Simulation summary

Formula & Symmetry & System & experiment & Theory & Remark & Result \\
\hline
PtRbO$_6$I & P312, #149 & neutral native O interstitial, 27 atoms per supercell & - & Hartree-Fock & - & computed widest band gap in the vicinity of the Fermi level 12.57 eV; computed E$_{gap}$ (HOMO-LUMO) 12.57 eV \\
MnK$_2$Cl$_4$Br$_2$ & I4/mmm, #139 & Re-on-Mn substitution, 1-in-4 replacement & - & evGW0@r2SCAN & doubtful & computed widest band gap in the vicinity of the Fermi level 2.648 eV \\
Pb$_2$ScLiO$_6$ & R3, #146 & neutral native O interstitial, 40 atoms per supercell & - & B3PW91 & - & computed widest band gap in the vicinity of the Fermi level 2.128 eV; computed E$_{gap}$ (HOMO-LUMO) 2.128 eV \\
InGaPAs & P-4m2 & - & - & evGW@r2SCAN & - & computed widest band gap in the vicinity of the Fermi level 1.205 eV; computed E$_{gap}$ (HOMO-LUMO) 1.205 eV \\
Ga$_6$P$_2$As$_3$Sb & Pmm2, #25 & neutral Sb-on-P antisite defect, 24 atoms per supercell & - & M08-SO & - & computed widest band gap in the vicinity of the Fermi level 2.809 eV; computed E$_{gap}$ (HOMO-LUMO) 2.809 eV \\
LiNbO3-type TiZnO$_3$ & R3c, #161 & Ir-on-Zn substitution, 1-in-8 replacement & undoped TiZnO3 (R-3): band gap = 3.06 eV & HSE & - & computed widest band gap in the vicinity of the Fermi level 2.728 eV; computed E$_{gap}$ (HOMO-LUMO) 0.000 eV; M$_{tot}$ per cell 1 μB; highest spin magnetic moment among all atomic sites 0.143 μB \\
PtFr$_2$H$_2$ & I4/mmm, #139 & - & - & HSE & - & computed widest band gap in the vicinity of the Fermi level 2.006 eV; computed E$_{gap}$ (HOMO-LUMO) 2.006 eV \\
alpha-SnS & Pnma & Cd substituting for Sn, 1 in 16 & undoped SnS (alpha-SnS, orthorhombic Pnma): band gap = 1.05 eV & HSEsol & - & computed widest band gap in the vicinity of the Fermi level 1.382 eV; computed E$_{gap}$ (HOMO-LUMO) 1.382 eV \\